DFT results

Within LDA, spinel NiCo2S4 (-3% (001) biaxial strain) is found to have a calculated band gap of 0.00 eV. When unstrained NiCo2S4 (spinel, Fd-3m) is measured, the band gap is 0 eV (metallic, no gap).
Within PBEsol, tetragonal Ta3Al (P4/mmm) (remark: doubtful) is found to have an average Fermi velocity of 3.519 10⁵ m/s.
rhombohedral PdAg6 (R-3m) was studied in OFR2 (remark: doubtful: it includes the strain energy of another functional's geometry), where its E_f equals 0.00 eV per atom.
Within EV93, monoclinic InNbP2O8 (C2/m) (at 9 gigapascals) is found to have an absorption edge at α = 10 μm⁻¹ of 1.167 eV, a refractive index n (λ = 193 nm) of 1.725 and an extinction coefficient at 193 nm of 0.779.
Within SCAN, chalcopyrite CuInTe2 is found to have an average volume per atom of 29.7 A^3/atom. Experiment gives CuInTe2 (I-42d) a volume of 29.33 Å³/atom (diffraction).
tetragonal HfPd2In (P4/mmm) (+1.6% (001) biaxial strain) was studied in HSEsol+SOC, where its average volume per atom equals 17.9 A^3/atom.
Within r²SCAN, tetragonal Ta4Fe5Ge (P4/mmm) is found to have a reflectivity at 589 nm of 53.18 %, a refractive index n (λ = 589 nm) of 3.793, an extinction coefficient at 589 nm of 3.071, a refractive index n (λ = 193 nm) of 1.410 and an extinction coefficient at 193 nm of 2.775.
Within LDA, tetragonal Co4AlB (I422) (spin spiral, turn angle 120°) is found to have a net magnetization of 0.00 μ_B/atom.
Within HSE06, rhombohedral Bi2Sn3As6 (R3m) (remark: doubtful: it includes the strain energy of another functional's geometry) is found to have an E_f of 0.01 eV per atom.
Within r²SCAN, Au3Cu2 (R-3m) is found to have an elastic tensor component C33 of 172.9 GPa, an elastic tensor component C44 of 17.10 GPa, an isotropic Poisson ratio (VRH) of 0.428, a longitudinal wave velocity of the polycrystalline aggregate of 3.408 km/s, an isotropic aggregate V_S of 1.208 km/s and a Debye characteristic temperature from elastic data of 164.1 K.
Within HSE06, orthorhombic Ba3SrSn2O8 (Amm2) is found to have a calculated min. direct gap of 4.473 eV.
Cd2Pb3Sn3S8 (Pmm2) was studied in r²SCAN, where its unit cell dimension a equals 4.086 Å, its unit-cell parameter b equals 11.61 Å, its c-axis lattice parameter equals 8.226 Å, its calculated density equals 6.207 g/cm3, its nearest-neighbor distance averaged over all atoms equals 2.815 Å and its shortest Sn nearest-neighbour distance equals 2.791 Å.